DFT results

With PET-OMat-S (machine-learned potential), we obtain for CoZnO2 [P3m1] (remark: without LO-TO splitting) a maximum zone-center phonon frequency (no LO-TO splitting) of 543 cm^-1.
Calculations on KNaFe2F7 [Imm2] with PBE+U yield a mean atomic volume of 14.3 Å³/atom.
With rev-vdW-DF2, we obtain for TiMoTe4 [P-6m2] ([1-100]–[11-20] shear strain: +2.25%) a density of states within about 0.2 eV of the Fermi energy of 0.344 states/eV per atom, a ΔE vs. the undeformed cell of 1.218 meV per atom and a shear stress component of 0.666 GPa.
Calculations on BiInS2Te [Imm2] with DFT (PBE) yield a mh* (harmonic average over directions) of 1.312 mₑ.
With DFT (PBE), we obtain for BaCdAlSi2 [P3m1] a mean atomic volume of 26.1 Å³/atom.
With PET-OMat-S (machine-learned potential), we obtain for ordered HgS0.5Te0.25Se0.25 [P-4m2] (remark: without LO-TO splitting) a maximum zone-center phonon frequency (no LO-TO splitting) of 219 cm^-1.
Calculations on a freestanding sheet of SnZnSe2 with DFT (PBE) (remark: doubtful) yield a mh* (harmonic average over directions) of 0.234 mₑ.
Calculations on VWN2Se2 [P4/mmm] with r²SCAN+rVV10 (remark: doubtful: the average over energy may be far from the value at the Fermi level itself, and can even change the other way) yield a density of states within about 0.2 eV of the Fermi energy of 0.397 states/eV per atom and a spin polarisation in the vicinity of the Fermi level of 8.96 %.
With DFT (r2SCAN), we obtain for InPbO2 [P4/mmm] a density of states within about 0.2 eV of the Fermi energy of 0.276 states/eV per atom and a mean Fermi speed of 5.294 10⁵ m/s.
With DFT (PBE), we obtain for SiIn [I-4m2] (at 1.5 GPa) a density of states within about 0.2 eV of the Fermi energy of 0.461 states/eV per atom and a mean Fermi speed of 10.46 10⁵ m/s.
Calculations on NbW2MoSe8 [Imm2] (+2.25% biaxial strain in the (010) plane) with optB88-vdW (remark: doubtful) yield a density of states within about 0.4 eV of the Fermi energy of 0.273 states/eV per atom.
With DFT (PBE), we obtain for InOBr [Fddd] a mass per unit volume of 6.176 g/cm³, a mean nearest-neighbor separation of 2.358 angstrom, a cell length a of 8.021 angstrom, a cell parameter along the b axis of 9.932 angstrom, a c lattice constant of 11.38 angstrom and an average distance from the Br site to its 2 nearest neighbors of 2.726 angstrom.
With DFT (PBEsol), we obtain for In2Ga2N3As [Pmm2] a mass per unit volume of 6.393 g/cm³, a mean nearest-neighbor separation of 2.110 angstrom, a cell length a of 3.559 angstrom, a cell parameter along the b axis of 7.069 angstrom, a c lattice constant of 5.017 angstrom and an average distance from the N site to its 4 nearest neighbors of 2.109 angstrom.
With EAM (force field), we obtain for Fe8Co5Pd3 [Cmm2] ((001) in-plane biaxial strain of +3%) (remark: doubtful: it relaxed to a cell whose proportions differ from the given one's by over 8%) a ΔE vs. the undeformed cell of 19.00 meV per atom and a mean in-plane stress (negative in compression) of 7.806 GPa.
As measured, unstrained La2O3 (Ia-3) has a volume of 18.62 Å³/atom (diffraction). Calculations on hexagonal La2O3 (uniaxial strain ε = +1% along [11-20]) with DFT (PBEsol) yield a mean atomic volume of 16.0 Å³/atom.
Calculations on Cr3Te [Fm-3m] with PET-OMat-S (machine-learned potential) yield an isotropic aggregate VP of 4.952 km s⁻¹, an aggregate shear-wave velocity VS of 2.477 km s⁻¹ and a Debye temperature derived from elastic moduli of 342.4 K.
Calculations on a freestanding sheet of NaNbCl6 (both in-plane lattice constants changed by +3%) with DFT (PBEsol) yield a lowest ω_opt(Γ) (< 0 if imaginary) of 19.04 cm^-1.
Experimentally, BaSrTi2O6 (alloy, Pm-3m) has a smallest direct gap of 3.96 eV (film, optical transmittance). Calculations on BaSrTi2O6 [Fm-3m] (-4.5% uniaxial strain along [111]) with SCAN yield a computed Eg^dir of 1.996 eV.
Calculations on ordered Ge0.875Sn0.125 [Cm] with PET-MAD-S 1.6 (machine-learned potential) yield a mean atomic volume of 24.6 Å³/atom.
Calculations on CaEu2Al3Si3 [P63/mmc] with PBE+U yield a cell length a of 4.233 angstrom and a c lattice constant of 27.06 angstrom.
Calculations on Na2Cu2WO6 [C2/m] with r²SCAN+rVV10 yield a conduction-band effective mass of 4.73 mₑ.
With DFT (r2SCAN), we obtain for Ru2NbVN4 [Cm] ((001) plane strained biaxially by +2.4%, remaining dimensions unchanged) a density of states within about 0.2 eV of the Fermi energy of 0.525 states/eV per atom, a ΔE vs. the undeformed cell of 22.52 meV per atom and a mean in-plane stress (negative in compression) of 13.85 GPa.
Calculations on Ru ((10-10) in-plane biaxial strain of -0.75%) with rSCAN yield a density of states within about 0.2 eV of the Fermi energy of 0.768 states/eV per atom and a mean Fermi speed of 6.778 10⁵ m/s.
With DFT (LDA), we obtain for ordered Hg0.25Zn0.75Te [Amm2] (uniaxial strain ε = -1% along [010]) a mean atomic volume of 28.8 Å³/atom.